Simulation summary

Ag2MoO4 (Fd-3m) | r2SCAN | cell volume per atom: 14.4 Å³/atom; vs measured: volume = 14.45 Å³/atom (298 K, diffraction)
Cr2W2N5 (I4/mmm) | r2SCAN | largest atom-resolved magnetic moment: 2.34 μB | magnetic polarization J: 0.00 T | magnitude of the spin polarisation P at the Fermi energy: 0.0 % | magnetic energy difference ΔE = E_other − E_FM (lowest-energy other order): -186.1 meV per magnetic atom
Cs2AuIn (Cmcm) | r2SCAN (remark: the magnetic order is undecided) | largest atom-resolved magnetic moment: 0.05 μB | magnetic polarization J: 0.03 T | magnitude of the spin polarisation P at the Fermi energy: 5 % | magnetic energy difference ΔE = E_other − E_FM (lowest-energy other order): 2.5 meV per magnetic atom
Lu2AgCuSe4 (P2/m) | r2SCAN+rVV10 | total magnetic moment per atom: 0.00 μB/atom
LiZnN (F-43m), gap: HSE06, wavelength: 589, thickness: 500 | r2SCAN+rVV10 with independent particles and HSE06's gap | spread in the absorption edge across light polarizations: 0.00 eV | linear absorption coefficient at a wavelength of 589 nm: 4.29 per μm | photovoltaic efficiency limit for an absorber thickness of 500 nm: 23.3 % | independent-particle electronic dielectric constant: 5.60
NaLiAu2S4 (C2/m) | HSE06 | theoretical E_g: 0.96 eV
MnMoS4 (I-4) | PBE | largest atom-resolved magnetic moment: 3.62 μB | magnetic polarization J: 0.00 T | magnetic energy difference ΔE = E_other − E_FM (lowest-energy other order): -112 meV per magnetic atom
LiMn2Fe4S8 (P-42m) | r2SCAN | total magnetic moment per atom: 0.60 μB/atom
In2O3 (Pnma) | HSE06 | theoretical E_g: 1.68 eV; vs measured: In2O3 (Ia-3): optical gap = 3.75 eV (direct, undoped)
CsAl2F7 (Pmma) | r2SCAN+rVV10 | ρ: 3.75 g cm⁻³ | cohesive energy per atom: 5.21 eV/atom
Rb2TlPdCl5 (Cmcm) | r2SCAN | theoretical E_g: 0.42 eV
KAsSe2 (Cc) | rev-vdW-DF2 | cell volume per atom: 33.9 Å³/atom; vs measured: KAsSe2 (P1): volume = 30.79 Å³/atom (diffraction)
Al2CrS4 (I222) | r2SCAN | ρ: 2.58 g cm⁻³ | energy relative to competing phases: 82 meV atom⁻¹ | cohesive energy per atom: 4.28 eV/atom; vs measured: Al2CrS4 (spinel, Fd-3m): density = 3.18 g/cm³ (X-ray density)
Li5Co2F12 (P312) | r2SCAN+U (remark: the magnetic order is undecided) | largest atom-resolved magnetic moment: 3.15 μB
Li4NBr (R-3m) | HSE06 | theoretical E_g: 2.76 eV
NiMnO2 (Fd-3m) | r2SCAN+U | E_form: -1.60 eV/atom
ScTi4C4N (I4/mmm) | r2SCAN | total magnetic moment per atom: 0.00 μB/atom
Rb2KSc(BO3)2 (P-3m1) | DD-r2SCANH with spin-orbit coupling | bandgap difference (lowest direct − fundamental, DD-r2SCANH): 0.00 eV
Ba2ThF8 (I4/mmm) | r2SCAN | cell volume per atom: 20.6 Å³/atom
Pb8BeMn8O11(BO3)7 (P1) | r2SCAN+U | bulk modulus B_0: 72 GPa
AlSb (R-3m) | PBE | cell volume per atom: 30.6 Å³/atom; vs measured: AlSb (F-43m): volume = 28.86 Å³/atom (diffraction)
Sr3PbMn4O12 (Im-3m) | r2SCAN+U | E_AFM − E_FM at the same geometry: -66.9 meV per magnetic atom | Δ(E_↑↓ − E_↑↑) per 1% increase in cell volume: 6.38 meV per magnetic atom | FM/AFM ratio of local magnetic moment magnitudes: 1.06 | unsigned change in the stabilisation energy of parallel over antiparallel spins under +1% volumetric strain: 6.38 meV per magnetic atom | abs(ΔV/V) required for degeneracy of the parallel and antiparallel spin configurations: 7.9 %
CsFeZrF7 (Cmcm) | r2SCAN+U (remark: the magnetic order is undecided) | total magnetic moment per atom: 0.40 μB/atom
K12Fe24O41 (P-3m1), transition: Curie | r2SCAN+U linear response | Curie-Weiss temperature from linear response: -860 K
rock-salt CsCl (Fm-3m) | r2SCAN | cell volume per atom: 43.0 Å³/atom; vs measured: volume = 43.24 Å³/atom (diffraction)
LaNiO2 (C2/m) | r2SCAN+U | E_form: -2.40 eV/atom
Na3Mn2AuO6 (P-1) | r2SCAN+U+rVV10 | largest atom-resolved magnetic moment: 3.29 μB | magnetic polarization J: 0.00 T | magnetic energy difference ΔE = E_other − E_FM (lowest-energy other order): -27.8 meV per magnetic atom
Li3CuH5 (P4/mbm) | r2SCAN | total magnetic moment per atom: 0.00 μB/atom
Ca2AlVO6 (R-3) | r2SCAN+U | cell volume per atom: 10.3 Å³/atom
FeReO5 (P4/n) | r2SCAN | total magnetic moment per atom: 0.00 μB/atom
CuRu2O6 (P42/mnm) | r2SCAN | E_form: -1.00 eV/atom
orthorhombic CaCl2 (Pnnm) | r2SCAN | shear elastic modulus: 13 GPa | tensile modulus: 34 GPa